Compound; Space group; System; Functional; Remark; Result; measured
trigonal CsMgRhCl6; P312; -; HSE; -; calculated minimum vertical band gap 3.629 eV; -
3R-MoTe2; R3m; at 1.5 GPa; B1WC; -; calculated minimum vertical band gap 1.803 eV; MoTe2 (P63/mmc) at ambient pressure: smallest direct gap 1.06 eV (spectroscopic ellipsometry)
trigonal GaAl5PAs5; P3m1; -; GGA-PBEsol; -; calculated minimum vertical band gap 1.250 eV; -
rhombohedral Sr2AsCl; R-3m; (0001) in-plane biaxial strain of +2%; HSE; -; calculated minimum vertical band gap 2.071 eV; -
rhombohedral LiScAlBiO6; R3; -3% uniaxial strain parallel to [1-100]; DD-r2SCANH; -; calculated minimum vertical band gap 3.569 eV; -
orthorhombic GaAl2N3; Cmc2_1; -; evGW0@r2SCAN; -; calculated minimum vertical band gap 5.474 eV; GaAl2N3 (alloy, P63mc): band gap 4.87 eV (film, optical transmittance and reflectance)
tetragonal PbSn4SeTe4; I4mm; -; r²SCAN; -; calculated minimum vertical band gap 0.344 eV; -
rhombohedral Sb2S2Se; R-3m; (0001) in-plane biaxial strain of -2.25%; HSE06+D3; -; "calculated minimum vertical band gap 1.029 eV; mean biaxial stress (tension positive) -2.696 GPa"; Sb2S2Se (alloy, Pnma): band gap 1.42 eV (film, optical transmission)
monoclinic GaAl3N4; C2/m; -; DD-RSH-CAM; -; calculated minimum vertical band gap 5.570 eV; GaAl3N4 (alloy, P63mc): band gap 5.2 eV (film, doped, 295 K, photoluminescence)
Sn3GeO8; Pmmm; -; mBJ; -; calculated minimum vertical band gap 2.560 eV; -
hexagonal RbZnP; P6_3/mmc; in the unit cell of KZnP; HSE; -; calculated minimum vertical band gap 1.918 eV; -
CsSrTlI6; P312; -; M05; -; calculated minimum vertical band gap 2.914 eV; -
Rb2Ca2AsSb; P4mm; -; PBEsol+D3; -; calculated minimum vertical band gap 1.322 eV; -
rhombohedral Ga7P5As2; R3m; -; r2SCAN+SOC; -; calculated minimum vertical band gap 1.406 eV; -
Ge5Si; P21; -; GGA-PBEsol; -; calculated minimum vertical band gap 0.558 eV; -
PdGeS4; P2/m; at 2 GPa; HSE; -; calculated minimum vertical band gap 1.429 eV; -
rhombohedral Pb3Sn2S2Se3; R3m; (11-20) in-plane biaxial strain of -1.5%; HSE; -; "calculated minimum vertical band gap 0.239 eV; strain-induced change in total energy 2.827 meV per atom; mean biaxial stress (tension positive) -1.334 GPa"; -
orthorhombic K2PdS2; Immm; -; optB88-vdW; -; calculated minimum vertical band gap 1.507 eV; -
tetragonal Ag2ZnPbSe4; I-4; in the unit cell of Ag2ZnGeSe4; HSE; -; calculated minimum vertical band gap 0.301 eV; -
monoclinic Sn2Nb2O7; C2/m; -; HSE; -; calculated minimum vertical band gap 3.029 eV; -
Pb3GeSe4; R-3m; on the lattice of Pb3SnSe4; optB88-vdW; -; calculated minimum vertical band gap 0.308 eV; -
tetragonal In5As4Sb; I-4; +1.2% [001]/[110] shear strain; r²SCAN; doubtful: the gap is so narrow that the bands may be crossed or inverted; calculated minimum vertical band gap 0.029 eV; -
In3Al2P2As3; R3m; -1% biaxial strain in the (0001) plane; GGA-PBEsol; -; calculated minimum vertical band gap 0.417 eV; -
monoclinic Ba3SSe2; C2/c; in the unit cell of Pb3SSe2; WC; -; calculated minimum vertical band gap 1.504 eV; -